DFT results

Measurements on NbN (P63/mmc) at ambient pressure find a volume of 10.55 Å³/atom (diffraction). With GGA-PBEsol, we obtain for δ′-NbN (at 8 GPa) a volume of 10.2 Å³/atom.
With GGA-PBEsol, we obtain for AlBN2 (P-4m2) (remark: doubtful) a hole mass (harmonic mean over directions) of 0.706 m_e.
With LDA, we obtain for TaNbCN (P3m1) a density of states within about 0.2 eV of the Fermi level of 0.593 states/eV per atom and a mean Fermi velocity of 3.443 10⁵ m/s.
With GGA-PBE, we obtain for B1 MgS a shear modulus (Hill average) of 51.95 GPa, a Young's modulus (Hill average) of 126.3 GPa, an elastic constant C11 of 139.5 GPa, an elastic constant C12 of 41.41 GPa, an elastic constant C44 of 54.00 GPa and a Poisson's ratio (Hill average) of 0.216.
Calculations on Ba3SrN2Br2 (Pm) with PET-OMAD-S (machine-learned potential) yield a transverse speed of sound in a polycrystal of 1.975 km/s and an elastic Debye temperature of 217.6 K.
Calculations on YB6 (Pm-3m) with LDA yield a density of states within about 0.2 eV of the Fermi level of 0.118 states/eV per atom.
With LDA (VWN), we obtain for wurtzite BeSe (P6_3mc) a mean electron mass of 0.39 m_e.
Calculations on Pt2Al3 (P-3m1) (uniaxial strain ∥ [0001]: +1%) with r²SCAN yield a density of states within about 0.2 eV of the Fermi level of 0.162 states/eV per atom, a Drude plasma energy (mean over directions) of 5.511 eV, a Drude plasma energy (in the basal plane) of 6.010 eV, a Drude plasma energy (along c) of 4.346 eV, a resistivity times mean free path, ρλ (mean over directions) of 17.50 10⁻¹⁶ Ω m² and a resistivity times mean free path, ρλ (in the basal plane) of 14.70 10⁻¹⁶ Ω m².
Calculations on InI (Cmcm) with GGA-PBEsol yield a longest distance from I to its first shell of neighbours of 3.387 Å.
With GGA-PBEsol, we obtain for CaScGeH (P-6m2) an elastic Debye temperature of 343.9 K.
With LDA, we obtain for ilmenite-type MgGeO3 (at 8 GPa) a mean electron mass of 0.37 m_e.
Calculations on alpha-quartz SiO2 (P3121) (+1.2% biaxial strain in the (0001) plane) with non-SCC DFTB (tight binding) yield an energy relative to the unstrained cell of 0.801 meV/atom and a mean in-plane stress, positive in tension of 0.859 GPa.
As measured, ScPt3 (Pm-3m) has a = 3.954 Å (diffraction). With GGA-PBEsol, we obtain for Cu3Au-type ScPt3 a lattice constant a of 3.953 Å, a density of 16.95 g/cm³ and a mean distance to the nearest neighbour of 2.795 Å.
With revPBE, we obtain for Nb3In (Pm-3n) a density of states within about 0.2 eV of the Fermi level of 1.604 states/eV per atom.
Calculations on rocksalt NbC (Fm-3m) (at 2.5 GPa) with r²SCAN yield a density of states within about 0.2 eV of the Fermi level of 0.350 states/eV per atom, a mean Fermi velocity of 8.479 10⁵ m/s, a Drude plasma energy (mean over directions) of 7.708 eV and a resistivity times mean free path, ρλ (mean over directions) of 7.119 10⁻¹⁶ Ω m².
When SrSe (Fm-3m) is measured, the formation enthalpy is -385.8 kJ/mol (298 K). With SCAN, we obtain for rocksalt SrSe an energy of formation of -2.34 eV/atom.
Calculations on SnGeSi4 (I-4m2) (biaxially strained by +1.5% in the (001) plane) with GGA-PBEsol yield an energy relative to the unstrained cell of 4.119 meV/atom and a mean in-plane stress, positive in tension of 1.956 GPa.
With GGA-PBEsol, we obtain for Hf2TiSi3 (P-3m1) (remark: doubtful) a density of states within about 0.2 eV of the Fermi level of 0.175 states/eV per atom.
Experimentally, unstrained BN (F-43m) has a volume of 5.91 Å³/atom (diffraction). With GGA-PBEsol, we obtain for zincblende BN (uniaxial strain ∥ [110]: -3%) a volume of 5.7 Å³/atom.
With HSE, we obtain for PbZnS2 (P-4m2) a theoretical smallest direct gap of 2.289 eV.
Calculations on ordered Si0.5Ge0.5 (P-3m1) (uniaxial strain ∥ [0001]: +3.6%) with MACE-MPA-0 (machine-learned potential) yield an energy relative to the unstrained cell of 14.72 meV/atom and a uniaxial stress, positive in tension of 5.804 GPa.
With HSE06@PBE, we obtain for NaNCO (R3m) (at 8 GPa) a theoretical smallest direct gap of 6.368 eV.
Measurements on PtS (P42/mmc) at ambient pressure find an optical gap of 0.8 eV (298 K). Calculations on PtS (P4_2/mmc) (at 7.5 GPa) with TPSS yield a theoretical band gap of 0.60 eV.
Calculations on GaAl2N3 (I4/mmm) with LDA yield a hole mass (harmonic mean over directions) of 0.715 m_e.
As measured, LuCo3B2 (P6/mmm) has a band gap of 0 eV (a metal, no gap). Calculations on LuCo3B2 (P6/mmm) with LDA yield a theoretical band gap of 0.00 eV.
With PBEsol on HSE06 bands with spin–orbit coupling, we obtain for InAl2N3 (I-4m2) an electron mobility at 300 K (mean over directions) of 716.0 cm²/(V s), an electron mobility at 300 K (in the basal plane) of 678.3 cm²/(V s), an electron mobility at 300 K (along c) of 791.4 cm²/(V s), a hole mobility at 300 K (mean over directions) of 21.33 cm²/(V s), a hole mobility at 300 K (in the basal plane) of 22.25 cm²/(V s) and a hole mobility at 300 K (along c) of 19.48 cm²/(V s).
As measured, C (Fd-3m) has a volume of 5.67 Å³/atom (diffraction). With LDA, we obtain for C (R-3m) a volume of 8.9 Å³/atom.
Calculations on zinc-blende ZnS (F-43m) (+2.4% biaxial strain in the (001) plane) with GGA-PBE yield a lowest optical phonon at the zone centre (negative if imaginary) of 251.9 cm⁻¹.
Calculations on KO3Br (R3m) (+3.6% biaxial strain in (0001), no Poisson relaxation) with GGA-PBEsol yield a mean electron mass of 0.73 m_e.
With GGA-PBEsol, we obtain for HfF2 (I4/mmm) a density of 9.822 g/cm³, a mean distance to the nearest neighbour of 2.297 Å, a lattice constant a of 3.947 Å, a lattice constant c of 4.699 Å and a mean distance from the F site to its 6 nearest neighbours of 2.314 Å.
Calculations on ordered Mg0.75Zn0.25O (Pm-3m) (biaxially strained by -2% in the (001) plane) with GGA-PBEsol yield a volume of 9.2 Å³/atom.
With rev-vdW-DF2, we obtain for beta-MgPd3 (Pm-3m) (remark: doubtful) a mean Fermi velocity of 3.484 10⁵ m/s.